Simulation summary

rev-vdW-DF2 run on Hf2CCl2 (R-3m) finished: volume = 17.8 Å³/atom
DFT-r2SCAN run on SrPb6Cu2S8 (C222) finished: volume = 24.7 Å³/atom
DFT-r2SCAN run on La2OTe2 (Pmmn, #59) finished: volume = 28.8 Å³/atom
r2SCAN+rVV10 run on sodium pentafluoroorthotellurate (NaTeOF5) (P-1, #2) finished: volume = 14.0 Å³/atom
r2SCAN+rVV10 run on Cu2TeS3 (Cc, #9) finished: volume = 19.8 Å³/atom
DFT-r2SCAN run on Nb3Os2Ir3 (P4_2/n, #86) finished: volume = 15.4 Å³/atom
DFT-PBEsol run on lithium metagermanate (Li2GeO3) (C2/c, #15) finished: volume = 8.4 Å³/atom [measured: Li2GeO3 (Cmc21): volume = 10.66 Å³/atom (diffraction)]
DFT-r2SCAN run on YCuF4 (I4_1/a, #88) finished: volume = 13.1 Å³/atom
DFT-r2SCAN run on Sc2CuAl3 (R-3m) finished: volume = 17.0 Å³/atom
DFT-HSE06 run on ferric antimonate (FeSbO4) (P-42_1m, #113) finished: volume = 11.0 Å³/atom
DFT-r2SCAN run on W4Rh (P4/mmm, #123), spin-restricted finished: volume = 15.5 Å³/atom
r2SCAN+rVV10 run on K28H26O (R3m, #160) finished: volume = 22.4 Å³/atom
r2SCAN+rVV10 run on MgZnBe2Te4 (I-4, #82) finished: volume = 26.4 Å³/atom
DFT-r2SCAN run on LiHg2AlO4 (P2/c, #13) finished: volume = 14.2 Å³/atom
DFT-r2SCAN run on MnHf29N40 (Cm, #8) finished: volume = 13.0 Å³/atom
DFT-HSE06 run on Na12Nb4O15(O2) (Cm, #8) finished: volume = 12.3 Å³/atom
r2SCAN+rVV10 run on Sc2Sn3Br12 (P2_1/m, #11) finished: volume = 32.0 Å³/atom
DFT-r2SCAN run on Ti2BO (I4_1/amd, #141) finished: volume = 10.0 Å³/atom
r2SCAN+rVV10 run on Cs7Zn12InSe16 (P1, #1) finished: volume = 27.8 Å³/atom
r2SCAN+rVV10 run on silicon ditelluride (SiTe2) (P2_1/c, #14) finished: volume = 35.9 Å³/atom
r2SCAN+rVV10 run on Li4AgI5 (Pna2_1, #33) finished: volume = 32.5 Å³/atom
r2SCAN+rVV10 run on Rb4NaVWO4F8 (Pmm2, #25), spin-restricted finished: volume = 15.9 Å³/atom
DFT-r2SCAN run on Ta5W4C10 (P-1) finished: volume = 11.2 Å³/atom
r2SCAN+rVV10 run on Ti(IO3)4 (P-1) finished: volume = 14.5 Å³/atom